Na2CO3 (sodium carbonate) (space group C2/m), +2% biaxial (010) strain at constant perpendicular cell length
functional: TPSS
computed energy band gap: 4.45 eV

ordered GeS0.5Se0.25Te0.25 (space group Pmmm)
functional: SevenNet-0 (machine-learned potential)
ΔEf: -0.10 eV/atom

PbTiO3 (PTO) (space group Pm-3m), external pressure of 8 GPa
functional: DFT-r2SCAN
volume per atom: 11.8 Å3/atom
expt.: PbTiO3 (P4mm) at ambient pressure: volume 12.66 Å³/atom (90 K, diffraction)

PbGa2O4 (space group Cc), -0.75% biaxial strain in the (001) plane
functional: DFT-PBE
strain energy per atom: 0.855 meV per atom
avg. in-plane stress (+ = tension): -0.942 GPa

Zr6CAs5 (space group C2/m)
functional: DFT-PBE
remark: doubtful
near-Fermi-level density of states (DOS, window half-width ≈ 0.4 eV): 0.350 states/eV per atom

vanadium titanium silicide VTiSi2 (space group Cmmm), +3% axial strain in the [001] direction
functional: DFT-r2SCAN
volume per atom: 13.7 Å3/atom

RbPbBr3 (space group Pm-3m), on the lattice of RbCdBr3
functional: DFT-PBEsol
softest optical mode frequency at q = 0 (negative if unstable): -31.65 cm⁻¹

Ag3In4 intermetallic (space group I4/mmm), +3% biaxial (001) strain at constant perpendicular cell length
functional: PET-OMat-S (machine-learned potential)
strain energy per atom: 8.799 meV per atom
avg. in-plane stress (+ = tension): 1.883 GPa

AgSbSe2 (silver antimony selenide) (space group P4/mmm)
functional: r2SCAN+D4
volume per atom: 23.2 Å3/atom

WMoS4 (space group P-6m2)
functional: DFT-PBE
harmonic average of the effective mass of holes over crystal directions: 0.671 m0

indium gallium aluminum arsenide InGaAlAs3 (space group Cm)
functional: SevenNet-l3i5 (machine-learned potential)
bulk modulus K: 57 GPa

Co3PtSi4 (space group R3), +2.25% shear strain between [11-20] and [0001]
functional: DFT-PBEsol
⟨dNN⟩: 2.342 Å
smallest first-neighbour distance of cobalt: 2.329 Å
maximum distance from Co to its first-shell neighbors: 2.838 Å

WCl6 (tungsten hexachloride) (space group Im-3m), (001) in-plane biaxial strain of +0.5%
functional: DFT-HSE06
computed minimum direct band gap: 2.776 eV

BeCu2 intermetallic (space group Fd-3m)
functional: DFT-r2SCAN
near-Fermi-level density of states (DOS, window half-width ≈ 0.2 eV): 0.448 states/eV per atom

barium lead titanium oxide BaPbTi2O6 (space group I4mm)
functional: DFT-PBEsol
length of lattice vector a: 5.552 Å
c-axis length: 8.162 Å
volumetric mass density: 7.079 g/cm3
⟨dNN⟩: 2.043 Å

titanium tantalum oxide TiTaO4 (space group P-4m2), at the lattice parameters of YTaO4
functional: DFT-r2SCAN
⟨dNN⟩: 1.991 Å
mean distance d_avg of the 4 nearest atoms from the Ti site: 2.018 Å

AuAg (space group R-3m)
functional: DFT-PBE
volume per atom: 17.8 Å3/atom

cadmium lead telluride Cd5Pb3Te8 (space group Cm)
functional: DFT-PBE
volume per atom: 36.4 Å3/atom

InBPAs (space group P3m1), +1.6% biaxial (10-10) strain at constant perpendicular cell length
functional: PET-OMAD-S (machine-learned potential)
strain energy per atom: 6.037 meV per atom
avg. in-plane stress (+ = tension): 3.140 GPa

Li6MgF8 (space group Fm-3m), +2% biaxial strain in the (110) plane
functional: DFT-PBEsol
volumetric mass density: 2.582 g/cm3
⟨dNN⟩: 2.004 Å
smallest first-neighbour distance of fluorine: 1.946 Å
maximum distance from F to its first-shell neighbors: 2.096 Å
out-of-plane strain normal to (110): -0.905 %

CdS (cadmium sulphide) (space group P63/mmc)
functional: r2SCAN+rVV10
softest optical mode frequency at q = 0 (negative if unstable): 62.96 cm⁻¹

indium gallium aluminum nitride InGaAlN3 (space group Cm)
functional: HSE06@PBE
computed minimum direct band gap: 2.355 eV

Ag5LiF6 (space group P-3m1)
functional: DFT-PBE
volume per atom: 13.8 Å3/atom

Cu2AsBr (space group R3m)
functional: DFT (LDA)
volume per atom: 19.1 Å3/atom